La4SiGeBr4 [P2/m] by rev-vdW-DF2 (remark: doubtful) → conduction-band effective mass 0.34 m_e
Sn2NiZr6 [P-62m] by SevenNet-l3i5 (machine-learned potential) → ΔH_f -0.46 eV/atom
Ti3NbP2 [I4mm] by DFT-r2SCAN → density 5.557 g/cm3, ⟨d_NN⟩ 2.548 Å, unit-cell parameter a 3.603 Å, unit-cell parameter c 13.74 Å, mean bond length between the Nb site and its 5 nearest neighbours 2.602 Å
Pt3LaB [P4mm] by DFT-HSE06 (remark: without LO-TO splitting) → highest-frequency Γ mode without LO–TO splitting 559 cm⁻¹
Al3Ga3ScN7 [Cm], -1.5% uniaxial strain along [010] by DFT-HSE06 → calculated E_g^dir 4.096 eV
SbF3 [P63], at 4 GPa by HSE12 → calculated E_gap 5.96 eV [lab value: SbF3 (Ama2) at ambient pressure: optical gap = 4.3 eV (UV-vis-NIR absorption edge)]
NiTa3 [Pm-3n], on the lattice of Ta3Pd by DFT-PBEsol → compression modulus 171 GPa
C6H4BrNO2 [P1], at 2 GPa by PBE0 → calculated E_g^dir 4.888 eV
Al4AgMn3 [Pmmm], on the lattice of Mn3CuAl4 by PBEsol+DMFT → maximum PM-phase persistent d-shell moment 1.595 Bohr magnetons, max. d-shell μ_inst 2.345 Bohr magnetons, quasiparticle mass enhancement factor m*/m_b 3.075
CuTiNS [R-3m] by DFT-r2SCAN → ΔH_f -1.04 eV/atom
FeTa6P2 [P-62m] by TM → average volume per atom 15.5 Å³/atom
Ga2BaSe4 [Cccm], +1.5% biaxial strain in the (010) plane by vdW-DF2 → conduction-band effective mass 0.41 m_e
SnIr [Pm-3m] by DFT-HSE06 → calculated E_gap 0.00 eV
nevskite (BiSe) [P-3m1], -0.75% uniaxial strain along [1-100] by GFN1-xTB (tight binding) → average volume per atom 26.7 Å³/atom [lab value: unstrained BiSe (Fm-3m): volume = 26.87 Å³/atom (diffraction)]
HfVZr3S10 [P3m1] by r²SCAN+D3(BJ) → average volume per atom 21.6 Å³/atom
Ir4SiGe [Pmn21], +1.8% shear strain between [100] and [001] by v2-sregTM → N(E) within ~0.4 eV of E_F 0.508 states/eV per atom
TiBaAs2O8 [P-3], +3% biaxial strain in the (0001) plane by DFT-PBEsol → average volume per atom 14.9 Å³/atom
Cu4Pt3 [R3m], at 1.5 GPa by TPSS → N(E) within ~0.2 eV of E_F 0.489 states/eV per atom
Al5In3PAs7 [R3m] by DFT-r2SCAN → unit-cell parameter a 4.104 Å, unit-cell parameter c 80.78 Å, density 4.375 g/cm3, ⟨d_NN⟩ 2.487 Å
AlCr2TiC2 [P63/mmc] by DFT-r2SCAN (remark: doubtful) → average volume per atom 11.3 Å³/atom
C28H12F4N4O2S2 [P-1], at 2 GPa by HSE06+D3 (remark: doubtful) → conduction-band effective mass 1.57 m_e
Sr2CoSbO6 [I4/m] by DFT-r2SCAN (remark: not the ground state; doubtful) → ΔH_f -2.27 eV/atom
Fe6Si [R-3m] by OFR2 → magnetic moment per atom 1.78 μ_B/atom
Sc4MnPd2Zn [R-3m] by DFT-PBEsol → ΔH_f -0.49 eV/atom
SnHf2 [I4/mmm], +3% biaxial strain in the (001) plane by DFT-r2SCAN → lattice strain Δd/d_0 of the (001) planes -2.098 %
Cd3GeTe4 [Pm-3m] by DFT (LDA) → average volume per atom 26.0 Å³/atom
SnSc4Se3 [Cmmm] by MVS → N(E) within ~0.2 eV of E_F 0.438 states/eV per atom
GaScHf6N [P3m1] by PET-OMat-S (machine-learned potential) (remark: without LO-TO splitting) → highest-frequency Γ mode without LO–TO splitting 489 cm⁻¹
BiHgBaCs [F-43m], on the lattice of RbBaHgBi by optB88-vdW → hole effective mass (harmonic mean over directions) 0.323 m_e
NaCs2SbO4 [I-4], at 0.5 GPa by DFT-PBEsol → average volume per atom 21.1 Å³/atom
InRuZrSc [P4mm] by PBEsol+DMFT → maximum PM-phase persistent d-shell moment 0.058 Bohr magnetons, max. d-shell μ_inst 1.474 Bohr magnetons, quasiparticle mass enhancement factor m*/m_b 1.038
NaIF [I4/mmm] by SCAN → conduction-band effective mass 0.58 m_e